formula & symmetry & case & experiment & theory & remark & highest phonon wavenumber at q = 0 (without LO–TO splitting) [cm⁻¹] \\
\hline
CaZrBi2 & R-3m & -2.4% uniaxial strain along [1-100] & - & PBEsol & without LO-TO splitting & 185 \\
Ag2LaGeSi & I4mm, no. 107 & -1.2% (001) biaxial strain & - & HSE06 & without LO-TO splitting & 358 \\
HOF & P212121, no. 19 & - & - & rVV10 & without LO-TO splitting & 3238 \\
SnCr2MgO6 & R3, no. 146 & at the lattice parameters of MnCr2SnO6 & - & PBEsol & without LO-TO splitting & 598 \\
tellurium (Te) & R-3, no. 148 & at 1.5 GPa & Te (P3221) at ambient pressure: highest zone-centre phonon = 141 cm⁻¹ (Raman at room temperature) & HSE06 & without LO-TO splitting & 149 \\
B2 RuTi & - & -1.5% uniaxial deformation along [111] & - & SevenNet-l3i5 (machine-learned potential) & without LO-TO splitting & 172 \\
Ca2AuAg & P4/mmm & - & - & HISS+SOC & without LO-TO splitting & 191 \\
MnTi3 & Immm, no. 71 & - & - & HSE06 & without LO-TO splitting & 299 \\
AgPtCu & P4/nmm & on the lattice of CoPtCu & - & r2SCAN & without LO-TO splitting & 311 \\
BeCd2S2Te & I-4m2, no. 119 & - & - & HSE06 & without LO-TO splitting & 484 \\
CaCu2In & Fm-3m & - & - & PBEsol & without LO-TO splitting & 232 \\
Cs3SeO4H & P-43m, no. 215 & - & - & PBEsol & without LO-TO splitting & 814 \\